{"formula": "Al8Cu2PtCo", "sg": "C222, No. 21", "xc": "PBE", "density of states within about 0.4 eV of the Fermi energy [states/eV per atom]": 0.438}
{"formula": "Hf3ZrO8", "sg": "P-42m", "case": "+0.8% biaxial strain in the (001) plane", "xc": "PBE", "cell volume per atom [Å3/atom]": 11.5}
{"formula": "NaBaLaTeO6", "sg": "F-43m", "xc": "r2SCAN+D4", "remark": "doubtful", "effective mass of electrons [m_e]": 5.26}
{"formula": "chalcopyrite silver gallium sulfide", "sg": "I-42d, No. 122", "measured": "volume 21.15 Å³/atom (diffraction)", "xc": "r2SCAN", "cell volume per atom [Å3/atom]": 21.5}
{"formula": "InSbSe2Te", "sg": "R3m, No. 160", "xc": "LDA", "shear modulus (VRH average) [GPa]": 19.19, "Young's modulus (Voigt–Reuss–Hill average) [GPa]": 49.92, "second-order elastic constant C11 [GPa]": 88.89, "second-order elastic constant C12 [GPa]": 34.66, "second-order elastic constant C13 [GPa]": 27.34, "second-order elastic constant C33 [GPa]": 44.99}
{"formula": "Hf3Nb3CN5", "sg": "P4mm", "xc": "PBEsol", "cell volume per atom [Å3/atom]": 11.1}
{"formula": "NbCuO3", "sg": "R-3c, No. 167", "xc": "r2SCAN", "effective mass of electrons [m_e]": 0.53}
{"formula": "CsCl-type AuMg", "case": "at p = 5 GPa", "xc": "LDA", "density of states within about 0.2 eV of the Fermi energy [states/eV per atom]": 0.273, "mean carrier speed at the Fermi energy [10⁵ m/s]": 13.57}